DFT results

Calculations on Gd₂KH₂S₂ (space group P6₃/mmc) with DFT-r2SCAN yield a theoretical density of 4.92 g/cm^3, an energy above the convex hull of competing phases of 33 meV atom⁻¹, an atomisation energy per atom of 4.29 eV/atom and a density of states at the Fermi level of 0.29 per eV per atom. Calculations on AgLiSe (space group F4̄3m) with DFT-r2SCAN yield a compression modulus of 49 GPa. Calculations on BaNaHO (space group F4̄3m) with r2SCAN+rVV10 yield a net magnetization of 0.0 μB per atom. With DFT-HSE06, we obtain for zinc-blende gallium mononitride (space group F4̄3m) a calculated E_g^dir of 3.00 eV and a calculated band gap in the presence of spin-orbit coupling of 3.00 eV. As measured, it has a band gap of 3.3 eV (zincblende, low temperature) and a band gap of 3.3 eV (cubic). With DFT-r2SCAN, we obtain for a (0001)-oriented surface of AlZn₁₆Y₂ (space group R3m) a surface formation energy of 1.1 J m-2. Calculations on SnFe₁₃Y₆ (space group I4/mcm) with DFT-r2SCAN yield a mean atomic volume of 18 A^3/atom. Calculations on Ge₃₁NbTe₈Se₂₄ (space group R3m) with r2SCAN+rVV10 yield a maximum local moment m_max of 1.81 Bohr magnetons, a spontaneous magnetization of 0.00 T and a ferromagnetic stabilization energy relative to the lowest competing magnetic order of -3 meV per magnetic atom. With PET-MAD corrected by r2SCAN, by classical dynamics, we obtain for NaCoTiO4 (space group P21/m) (element: Na, temperature: 600, vacancies: 4) (remark: an upper limit) a base-10 logarithm of the sodium tracer diffusivity D* (or its upper bound) at 600 K and 4% vacancies on the Na sublattice, by MD using a DFT-corrected machine-learning potential of -5.77 cm²/s and a base-10 logarithm of the sodium ion conductivity (or its upper limit) at 600 K with 4% vacancies on the sodium sublattice from molecular dynamics using a DFT-corrected interatomic potential of -0.69 S/cm. Calculations on TcMo₃W₅Sb (space group Cmcm) with r2SCAN+rVV10 yield a formation enthalpy of 0.0 eV/atom. With HSEsol, we obtain for NbIn₁₇Sb₆S₃₆ (space group Pm) a net magnetization of 0.0 μB per atom. With r2SCANh, we obtain for CdSr₂As₂ (space group Cmc2₁) a formation enthalpy of -1.2 eV/atom. With RPBE, we obtain for a (001)-oriented surface of Mo₄SiB₄ (space group P4̄m2) (remark: on (001), nearest to Si) a RPBE energy barrier for dissociative chemisorption of O₂(g) of 0.03 eV and a RPBE energy of O₂ fragments coadsorbed on neighboring sites of -5.04 eV. With RPBE, we obtain for a (001)-oriented surface of Al₂Ti₃Si₄ (space group Imm2) a RPBE adsorption energy of H of -0.19 eV. Calculations on the (0001) surface of LiSn3 (space group R-3m) with DFT-r2SCAN (remark: on (0001), N next to Li, H to Sn) yield a NH₃ dissociated-state energy with the fragments next to each other (r2SCAN meta-GGA) of -0.95 eV. Calculations on BiYO₄ (space group I4₁/a) with DFT-r2SCAN yield a net magnetization of 0.0 μB per atom. Calculations on SnGa₁₄MnAs₁₆ (space group I4̄2m) with DFT-r2SCAN yield a shear modulus of 43 GPa and a Young's modulus of elasticity of 107 GPa. Calculations on Sc2MoSi2 (space group C2/m) with DFT-r2SCAN yield an average energy of a set of vacancies of 2.37 eV. Calculations on a dilute solid solution of copper in CoWB (space group Pnma) with DFT-r2SCAN yield a dilute heat of solution of Cu of 1.04 eV, a dissolution energy of copper at saturation of 1.04 eV, a Cu-induced volume change per dopant atom of 1.4 Å³ and a heat of solution at saturation minus that from the element of 0.00 eV. With DFT-r2SCAN, we obtain for Co₂CaSi₂ (space group Pnma) a mean atomic volume of 16 A^3/atom. Calculations on a (101̄1)-oriented surface of Ir₃ReY₂ (space group R3̄m) with DFT-r2SCAN yield a work function of 3.0 eV. Calculations on Cs₃BP₂ (space group C2/c) with HSEsol yield a net magnetization of 0.0 μB per atom. With r2SCAN+rVV10, we obtain for Co24TaSe50 (space group P-3m1) a compression modulus of 62 GPa. Calculations on ordered Mg₀.₅Zn₀.₅NH₂F (space group P2₁) with DFT-HSE06 yield a mean atomic volume of 12 A^3/atom. Calculations on a (100)-oriented surface of KB₅C (space group P4mm) with DFT-r2SCAN yield a work function of 3.0 eV. With DFT-r2SCAN, we obtain for a neutral In vacancy (VIn) in In₅IrSm₃ (space group P6̄2m) (In-rich) a ΔE_f of 1.8 eV. Calculations on Ru₂VTi (space group Fm3̄m) with DFT-r2SCAN yield a mean atomic volume of 14 A^3/atom. Calculations on NiAl2S4 (space group P-3m1) with DFT-HSE06 yield a calculated electronic band gap of 2.3 eV. Calculations on Y7IrO12 (space group R-3) with the study of doping limits (r2SCAN, against HSE06's band edges) yield a p-type dopability limit above the valence band edge of -0.49 eV and an upper limit of the Fermi level under n-type doping, measured down from the CBM of 2.76 eV. Calculations on a (101̄1)-oriented surface of Ni₃Co (space group R3̄m) with DFT-r2SCAN yield a surface formation energy of 2.5 J m-2. With DFT-r2SCAN, we obtain for Zn4B6O12Te (space group I-43m) a compression modulus of 189 GPa. With r2SCAN+rVV10, we obtain for ordered Mg₀.₂₅Zn₀.₇₅O (space group R3m) a calculated electronic band gap of 1.5 eV. Experimentally, Mg0.25Zn0.75O (alloy, wurtzite, P63mc) has a band gap of 3.8 eV (film, 300 K, optical absorption). With r2SCAN+rVV10, we obtain for La₂₇As₂₂Te₇ (space group C2/m) a mean atomic volume of 31 A^3/atom.